Calculated properties

SevenNet-l3i5 (machine-learned potential) run on orthorhombic HfFeP (Pnma), (1 0 0) face, thickness t = 15.5 Å finished: surface formation energy = 1.86 J/m2
HSE06 run on YCu2Si2, (100) film, about 8 Å thick, with Au for the outermost Cu finished: DOS near E_F (about ±0.2 eV) = 0.339 states/eV per atom
HSE06 run on orthorhombic CoNi2 (Immm), (0 0 1) face, thickness t = 11.0 Å (remark: doubtful: the cells may be in different spin or electronic states, so their differences needn't come from the stated change) finished: work function Φ = 4.07 eV
PET-OMAD-S (machine-learned potential) run on monoclinic Cd3Pb5Sn2Se4Te6 (C2) finished: formation energy from the elements = -0.37 eV/atom
r2SCAN run on Ti6CoCu5 (Cmm2), (010) surface, 6.5 Å film finished: surface formation energy = 1.82 J/m2
r2SCAN run on monoclinic In6P2AsSb3 (Pm), neutral antisite antimony on the indium sublattice (site 1 of 6), supercell of 24 atoms finished: average outward displacement of the defect's nearest neighbors = 0.080 Å, largest displacement magnitude among host-lattice atoms = 0.180 Å
SOGGA run on tetragonal Fe9PtNi2 (P4/mmm), silver on the iron site (next to 8 Fe), on 1 of 18 sublattice sites (remark: doubtful: it includes the strain energy of another functional's geometry) finished: substitution energy E_sub = 1.23 eV
BEEF-vdW run on Pt2AuSn4 (R-3m), (0001) surface, 9.2 Å film finished: work function Φ = 4.20 eV
PBEsol run on hexagonal Co3Ag (P-6m2), (11-20) face, thickness t = 3.9 Å finished: DOS near E_F (about ±0.2 eV) = 0.951 states/eV per atom, spin polarization near the Fermi level = -66.24 %, highest spin magnetic moment among all atomic sites = 1.942 μB
vdW-DF3-opt1 run on Cd6SSe2Te3 (Cm) finished: calculated gap between the highest occupied and lowest unoccupied levels = 0.196 eV
HSE06 run on triclinic In2Al2AsSb3 (P1), (0 1 0) face, thickness t = 8.8 Å finished: EA = 3.78 eV
HSE06 run on hexagonal Nb4C2SiSn (P-6m2), neutral antisite niobium on the silicon sublattice, relative to the pure elements, supercell of 32 atoms (remark: doubtful: it includes the strain energy of another functional's geometry) finished: defect formation enthalpy ΔH_f = 2.95 eV
r2SCAN+SOC run on orthorhombic BaAg2Zn2 (Fmmm) finished: DOS near E_F (about ±0.4 eV) = 0.467 states/eV per atom
r2SCAN+rVV10 run on trigonal NiCu3Al2 (P3m1), silicon on the aluminum site (site 3 of 4), with 25% silicon finished: spin polarization near the Fermi level = -16.48 %, highest spin magnetic moment among all atomic sites = 0.554 μB
r2SCAN run on orthorhombic ordered Ga0.5Al0.5N (Pna21), (1 0 0) face, thickness t = 8.2 Å finished: surface formation energy = 2.13 J/m2
r2SCAN+rVV10 run on tetragonal Ti8In (I4/mmm), (0 0 1) face, thickness t = 7.8 Å finished: DOS near E_F (about ±0.2 eV) = 1.267 states/eV per atom
r2SCAN run on monoclinic AuSn2 (C2/c), (0 0 1) face, thickness t = 8.6 Å finished: work function Φ = 4.51 eV
PBEsol run on hexagonal LaScO3 (P-6m2) finished: calculated E_g = 1.47 eV [observed: LaScO3 (Pnma): band gap 6.0 eV (onset of optical conductivity)]
HISS run on orthorhombic Mg8Ag2In (Imm2), (0 1 0) face, thickness t = 21.3 Å (remark: doubtful) finished: work function Φ = 3.77 eV
PET-MAD-S 1.6 (machine-learned potential) run on tetragonal CaIr2Sn2 (P4/nmm) finished: volume = 21.4 Å³/atom
HSE06+D3(BJ) run on trigonal TiPt2S5Se (P3m1), arsenic on the selenium site, on 1 of 4 sublattice sites finished: calculated gap between the highest occupied and lowest unoccupied levels = 0.000 eV
PBEsol run on tetragonal Ag7Al (I4/mmm) finished: elastic stiffness constant C33 = 145.7 GPa, elastic stiffness constant C44 = 58.47 GPa, Poisson's ratio (Hill) = 0.359, longitudinal sound speed in the polycrystalline material = 4.134 km/s, polycrystalline transverse sound velocity = 1.936 km/s, Debye temperature from elastic wave velocities = 255.2 K
BLYP run on Nb8Mn3Fe5 (Pm-3m) finished: magnetic moment = 0.32 Bohr magnetons per atom
PBEsol run on CsInBr2 (C2/c) finished: volume = 40.7 Å³/atom
r2SCAN run on monoclinic Cu2HgSnSe3S (Cm) finished: mixing energy relative to Cu2HgSnSe4 and Cu2HgSnS4 in the I-42m structure = 1.956 meV atom⁻¹
r2SCAN run on triclinic ordered Ge1.5Si0.5C (P1) finished: volume = 14.8 Å³/atom
HSE06 run on YSc4In2N7 (C2/m), Hf substituting for Sc (site 2 of 2), 1 in 8 finished: calculated max. energy gap near E_F = 1.667 eV, calculated gap between the highest occupied and lowest unoccupied levels = 0.000 eV
HISS run on monoclinic Ba2CoB2O6 (C2/m), (0 1 0) face, thickness t = 7.9 Å (remark: not the ground state) finished: EA = 1.45 eV
r2SCAN run on YPd3Se4 (Pm-3n), neutral H interstitial, 32-atom cell finished: largest displacement magnitude among host-lattice atoms = 0.182 Å
HSE06 run on tetragonal Ni2AuCu (P4mm), (1 1 0) face, thickness t = 5.7 Å (remark: doubtful) finished: work function Φ = 4.50 eV
LDA run on CaGa4O7 (C2/c), S substituting for O (site 1 of 4), 1 in 14 (remark: doubtful: it includes the strain energy of another functional's geometry) finished: substitution energy E_sub = 3.22 eV
PBEsol run on Hf6Zr2Mn (P-62m), neutral Hf vacancy (14-fold site), 27-atom cell finished: DOS near E_F (about ±0.4 eV) = 1.202 states/eV per atom